Simulation summary

manganese chloride (MnCl₂), 2D sheet by PBEsol+U => largest atomic spin magnetic moment 4.443 Bohr magnetons
sodium cobalt manganese fluoride (NaCoMnF₆) (space group P4₂nm) by r2SCAN => largest atomic spin magnetic moment 3.810 Bohr magnetons
barium nickel antimonide (BaNi₅Sb₃) (space group Cmcm) by PBE => largest atomic spin magnetic moment 0.000 Bohr magnetons
Gd-Au-Sn compound Gd₂Au₂Sn (space group P4/mbm) by PBE+U => largest atomic spin magnetic moment 6.930 Bohr magnetons
K₂B₂VO₆ (space group R3̄m) by PBE+U => largest atomic spin magnetic moment 1.050 Bohr magnetons
manganese chromium oxide (MnCr₂O₄) (space group F4̄3m), (001)-plane biaxial strain: +2% by PBEsol => largest atomic spin magnetic moment 3.830 Bohr magnetons, strain energy per atom 5.691 meV per atom, average in-plane stress (σ_xx + σ_yy)/2 (tensile > 0) 4.343 GPa
Hf-Co-Au compound Hf₃CoAu₅ (space group R3̄) by PBE => largest atomic spin magnetic moment 1.460 Bohr magnetons
KCoSbO₄ (space group R3̄) by PBE+U => largest atomic spin magnetic moment 2.720 Bohr magnetons
copper nickel chromium fluoride (CuNiCrF₆) (space group P321) by PBE+U => largest atomic spin magnetic moment 3.130 Bohr magnetons
potassium cobalt molybdenum oxide (KCoMo₂O₈) (space group C2/m) by r2SCAN => largest atomic spin magnetic moment 3.100 Bohr magnetons
HgNiC₂O₆ (space group R3̄) by r2SCAN => largest atomic spin magnetic moment 1.720 Bohr magnetons
CrSiTe₃, 2D sheet, in-plane strain: +1%, biaxial by PBE => largest atomic spin magnetic moment 3.082 Bohr magnetons, strain energy per atom 1.804 meV per atom, average in-plane stress σ_2D (+ tensile, − compressive) 0.727 N/m
RbCoF3 (space group Pm-3m) by PBE => largest atomic spin magnetic moment 2.576 Bohr magnetons; vs experimental value: RbCoF3 (phase not stated): ordered moment 3 μB (for Co, 4.2 K)
corundum V₂O₃ (space group R3̄c) by LDA => largest atomic spin magnetic moment 0.790 Bohr magnetons; vs experimental value: ordered moment 1.2 μB (for V)
rubidium manganese telluride (Rb₂MnTe₂) (space group Ibam), (001)-plane biaxial strain: -0.75% by PBEsol => largest atomic spin magnetic moment 4.067 Bohr magnetons, strain energy per atom 0.690 meV per atom, average in-plane stress (σ_xx + σ_yy)/2 (tensile > 0) -0.280 GPa
neodymium lanthanum bromide (NdLaBr₄), 2D sheet, in-plane strain: +6%, biaxial by RPBE => largest atomic spin magnetic moment 4.105 Bohr magnetons
Na₂CrGe₃O₉ (space group P1) by PBE+U => largest atomic spin magnetic moment 2.160 Bohr magnetons
titanium telluride (TiTe) (space group F4̄3m) by r2SCAN => largest atomic spin magnetic moment 1.629 Bohr magnetons
LiV₆O₁₅F (space group Amm2) by r2SCAN => largest atomic spin magnetic moment 0.000 Bohr magnetons
spinel CoRh₂O₄, at p = 6 GPa by PBE => largest atomic spin magnetic moment 2.220 Bohr magnetons; vs experimental value: CoRh2O4 (cubic spinel, Fd-3m) at ambient pressure: ordered moment 3.11 μB (for Co, 4 K, neutron powder diffraction)
alpha-Cr₂O₃, (101̄0)-plane biaxial strain: +2% by PBEsol => largest atomic spin magnetic moment 2.534 Bohr magnetons, strain energy per atom 7.372 meV per atom, average in-plane stress (σ_xx + σ_yy)/2 (tensile > 0) 6.668 GPa; vs experimental value: unstrained Cr2O3 (R-3c): ordered moment 2.8 μB (for Cr, 4.2 K)
iron silicide (Fe₃Si) (space group Pm3̄m) by PBEsol => largest atomic spin magnetic moment 2.026 Bohr magnetons; vs experimental value: Fe3Si (DO3, Fm-3m): ordered moment 2.23 μB (for Fe, D site, 8 nearest Fe neighbours, neutron diffraction)
cesium cobalt bromide (Cs₃CoBr₅) (space group I4/mcm) by LDA => largest atomic spin magnetic moment 2.393 Bohr magnetons
cubic perovskite TlMnF₃, uniaxial strain ∥ [001]: +2.25% by TPSS => largest atomic spin magnetic moment 4.489 Bohr magnetons; vs experimental value: unstrained TlMnF3 (Pm-3m): ordered moment 4.9 μB (for Mn, neutron powder diffraction)